Simulation summary

Calculations on Nb<sub>3</sub>C<sub>2</sub> (niobium carbide) (space group R-3c, #167) with DFT (r2SCAN) yield an atomic volume of 13.0 Å3/atom. Calculations on Dy4Sn3O12 (space group P-1) with DFT (r2SCAN) yield an atomic volume of 13.1 Å3/atom. Calculations on Cs<sub>3</sub>Sn<sub>2</sub>Cl<sub>7</sub> (cesium tin chloride) (space group I4/mmm, #139) with r2SCAN+rVV10 yield an atomic volume of 35.6 Å3/atom. With DFT (r2SCAN), we obtain for Zr12C8S5 (space group R3m) an atomic volume of 15.4 Å3/atom. With r2SCAN+rVV10, we obtain for K<sub>12</sub>Cd<sub>6</sub>Te<sub>11</sub> (potassium cadmium telluride) (space group Cm, #8) an atomic volume of 37.5 Å3/atom. With DFT (r2SCAN), we obtain for Hf2TaC2N (space group P63/mmc) an atomic volume of 11.7 Å3/atom. Calculations on Ge<sub>40</sub>Sb<sub>7</sub> (space group P31m, #157) with r2SCAN+rVV10 yield an atomic volume of 24.1 Å3/atom. With DFT (r2SCAN), we obtain for AgCu3Al4O8 (space group R-3m) an atomic volume of 10.2 Å3/atom. Calculations on CdIn<sub>2</sub>SnN<sub>4</sub> (cadmium indium tin nitride) (space group Pmn2<sub>1</sub>, #31) with r2SCAN+rVV10 yield an atomic volume of 15.5 Å3/atom. With r2SCAN+rVV10, we obtain for NaMg<sub>2</sub>GaTe<sub>4</sub> (sodium magnesium gallium telluride) (space group I-42m, #121) an atomic volume of 33.5 Å3/atom. With DFT (r2SCAN), we obtain for AgTiRuO<sub>6</sub> (silver titanium ruthenium oxide) (space group Cmmm, #65) an atomic volume of 11.2 Å3/atom. With r2SCAN+rVV10, we obtain for intermetallic PtPbBi (space group F-43m, #216) an atomic volume of 25.6 Å3/atom. With DFT (r2SCAN), we obtain for Ge<sub>2</sub>MoN<sub>4</sub> (space group P-6m2, #187) an atomic volume of 11.5 Å3/atom. With DFT (r2SCAN), we obtain for Mg4Ru3Pt9 (space group Pm-3m) an atomic volume of 15.0 Å3/atom. With DFT (r2SCAN), we obtain for ZrVSi (space group I4/mmm) an atomic volume of 16.5 Å3/atom. In experiments on ZrVSi (P4/nmm), the volume is 16.41 Å³/atom (diffraction). With DFT (r2SCAN), we obtain for Mn<sub>4</sub>SiSb<sub>2</sub> (space group I4/mcm, #140) an atomic volume of 17.6 Å3/atom.